TPSS run on M'-YTaO4 in P2/c, -1% biaxial strain in the (100) plane finished: calculated energy gap = 4.12 eV [experiment: unstrained YTaO4 (P2/c): band gap 5.1 eV (powder, absorption edge and luminescence excitation)]
DFT (r2SCAN) run on zincblende CdTe finished: cell volume per atom = 35.0 Å3/atom [experiment: volume 34.01 Å³/atom (diffraction)]
LDA (VWN) run on Si₂CGe in P3m1, -3.6% [0001] uniaxial strain finished: density of states within about 0.2 eV of the Fermi energy = 0.195 states/eV per atom, mean Fermi velocity ⟨vF⟩ = 4.455 10⁵ m/s
DFT-PBEsol run on ordered Zr₀.₂₅Ti₀.₇₅N in Pm3̄m finished: volumetric mass density = 6.018 g/cm3, mean distance to the closest neighbouring atom = 2.157 Å, length of lattice vector a = 4.313 Å, avg. NN distance at the Ti site (6 neighbors) = 2.157 Å